Simulation summary

PBE gives Sr3Co4Ga4 in No. 217 a max. atomic spin moment ms of 0.440 μB. PBE+U gives Y2NiTiO6 in No. 14 a max. atomic spin moment ms of 1.770 μB. r2SCAN predicts that CdCuMnO4 in No. 63 has a max. atomic spin moment ms of 2.550 μB. r2SCAN gives Li3FeB3O7 in No. 2 a max. atomic spin moment ms of 3.630 μB. PBEsol gives Hf2TiNbO8 in No. 8 a max. atomic spin moment ms of 0.315 μB. PBE+U predicts that MnSnO4 in Cmmm has a max. atomic spin moment ms of 3.198 μB. SCAN predicts that spinel cadmium chromium selenide has a max. atomic spin moment ms of 3.064 μB. PBE+U predicts that NaCrSnO4 in Imma has a max. atomic spin moment ms of 2.980 μB. Experiment gives CdCr2S4 (normal cubic spinel, Fd-3m) an ordered moment of 3 μB (single crystal, for Cr, 2 K, SQUID magnetometry). LAK gives cadmium chromium sulfide thiospinel (spins alternating (001) planes) a max. atomic spin moment ms of 2.918 μB. Experiment gives unstrained MgV2O4 (I41/amd) an ordered moment of 0.7 μB (for V, neutron diffraction). PBEsol predicts that MgV2O4 in No. 141 (+0.5% biaxial strain in the (001) plane) (remark: doubtful: differences from other cells or methods may come from unequal k-meshes, smearings or other settings) has a max. atomic spin moment ms of 1.264 μB. PBE+U gives Sr2CoBi2O6 in Cmmm a max. atomic spin moment ms of 2.920 μB. PBE gives YV8Sb5 in Pmmn a max. atomic spin moment ms of 0.000 μB. Experimentally, SrRuO3 (Pnma) has an ordered moment of 1.4 μB (for Ru, neutron powder diffraction). PBEsol gives cubic SRO in No. 221 (remark: doubtful) a max. atomic spin moment ms of 1.031 μB. PBEsol gives Tl2LiFeF6 in No. 164 a max. atomic spin moment ms of 4.040 μB. PBE+U predicts that Cs2MnVF8 in No. 13 has a max. atomic spin moment ms of 3.860 μB. PBE predicts that Ba7Cr2Al2Ge9 in No. 42 has a max. atomic spin moment ms of 3.260 μB. PBE+U gives ordered Sr1.5Ca0.5NiO3 in No. 8 a max. atomic spin moment ms of 1.620 μB. PBE+U gives cobalt(II) carbonate in No. 167 (+3% uniaxial strain along [0001], other dimensions held) a max. atomic spin moment ms of 2.772 μB. mBJ predicts that Ni4TiSnO8 in No. 216 (remark: not the ground state) has a max. atomic spin moment ms of 1.760 μB. PBEsol+U predicts that Mg3FeF8 in No. 65 (+1.8% shear strain between [010] and [100]) has a max. atomic spin moment ms of 3.811 μB. PBE+U gives Li2MnO2 in No. 164 (+0.5% uniaxial strain along [0001]) a max. atomic spin moment ms of 4.538 μB. LDA predicts that a two-dimensional structure of VSnSe4 (-2% uniaxial strain along a shortest lattice vector) (remark: doubtful) has a max. atomic spin moment ms of 0.000 μB. AM05 predicts that FeInO3 in No. 155 has a max. atomic spin moment ms of 3.785 μB. PBE+U predicts that LiTiV2O6 in No. 8 (-2.4% biaxial strain in the (100) plane, other dimensions held) has a max. atomic spin moment ms of 1.485 μB. As measured, BiFeO3 (perovskite, R3c) has an ordered moment of 3.7 μB (for Fe, neutron diffraction). LDA predicts that tetragonal BFO (remark: not the ground state) has a max. atomic spin moment ms of 4.057 μB. PBE predicts that NaTmO2 in No. 141 (+1.5% biaxial strain in the (001) plane) has a max. atomic spin moment ms of 1.818 μB, an energy difference ΔE with respect to the unstrained lattice of 4.048 meV per atom and a mean biaxial stress (tension positive) of 3.286 GPa. PBE gives TiVS4 in No. 164 (on the lattice of TiSnS4) a max. atomic spin moment ms of 1.464 μB. PBEsol gives a two-dimensional structure of vanadium ditelluride a max. atomic spin moment ms of 1.220 μB. LDA gives ordered TiS1.5Te0.5 in No. 156 (on the lattice of Mo2S3Te) a max. atomic spin moment ms of 0.018 μB. HSE06 predicts that a two-dimensional structure of GdYBr6 has a max. atomic spin moment ms of 6.864 μB. r2SCAN predicts that K2MnCo2O4 in Cc has a max. atomic spin moment ms of 4.370 μB. rVV10 gives TlFeO3 in No. 167 (spins alternating (0001) planes) a max. atomic spin moment ms of 3.734 μB.